Crystal & Space group & Case & Theory & Remark & Result & expt. \\
\hline
rhombohedral Sb2 Te3 & R-3m & nanosheet, number of layers: 3 & PBE+D4 & - & ionisation energy 4.6 eV & - \\
L11 PtCu & R-3m & (11-20) surface, 4.1 Å film & DFT (PBE) & - & electron work function 4.9 eV & - \\
alpha-NaFeO$_2$ & R-3m & As-on-O substitution, 1-in-14 replacement & DFT (PBE) & not the ground state & DOS near E$_F$ (about ±0.4 eV) 0.387 states/eV per atom; DOS spin polarization near E$_F$ -45.02 %; net magnetic moment of the simulation cell (spin only) 29.99 Bohr magnetons; highest spin magnetic moment among all atomic sites 3.730 Bohr magnetons & - \\
orthorhombic In1 Sb1 & Imm2 & - & DFT (PBEsol) & - & V/N 27 Å3/atom & In1 Sb1 (F-43m): volume 33.98 Å³/atom (diffraction) \\